Computed values

Ti3Mo3SiGe2 [P-62m] was studied in PET-OMat-S (machine-learned potential), where its modulus of rigidity (Hill average) equals 73.51 GPa, its Young's modulus E in the Hill approximation equals 193.1 GPa, its C11 equals 288.5 GPa, its C12 equals 142.7 GPa, its C13 equals 118.8 GPa and its C33 equals 232.8 GPa.

Within PET-OMat-S (machine-learned potential), BiPbMnBa [Imm2, #44] (remark: doubtful: it relaxed to a cell whose proportions differ from the given one's by over 8%) is found to have a modulus of rigidity (Hill average) of 12.93 GPa, a Young's modulus E in the Hill approximation of 33.92 GPa, a polycrystalline Poisson's ratio ν (Hill average) of 0.311, a speed of sound (longitudinal, polycrystalline) of 2.500 km/s, a polycrystalline shear wave velocity of 1.308 km/s and a θ_D from elastic constants of 135.2 K.

ordered Ga0.5Al0.5As0.5Sb0.5 [Pmm2, #25] was studied in rev-vdW-DF2, where its modulus of rigidity (Hill average) equals 33.05 GPa, its Young's modulus E in the Hill approximation equals 82.89 GPa, its polycrystalline Poisson's ratio ν (Hill average) equals 0.254, its hardness (Vickers, empirical estimate) equals 4.991 GPa, its speed of sound (longitudinal, polycrystalline) equals 4.660 km/s and its polycrystalline shear wave velocity equals 2.677 km/s.

chalcopyrite MgSiN2 [I-42d] was studied in SevenNet-0 (machine-learned potential), where its modulus of rigidity (Hill average) equals 87.01 GPa, its Young's modulus E in the Hill approximation equals 223.6 GPa, its C11 equals 280.4 GPa, its C12 equals 115.8 GPa, its C13 equals 148.8 GPa and its C33 equals 188.9 GPa. In experiments on MgSiN2 (Pna21), the shear modulus is 113 GPa (powder) and the Young's modulus is 281 GPa (powder).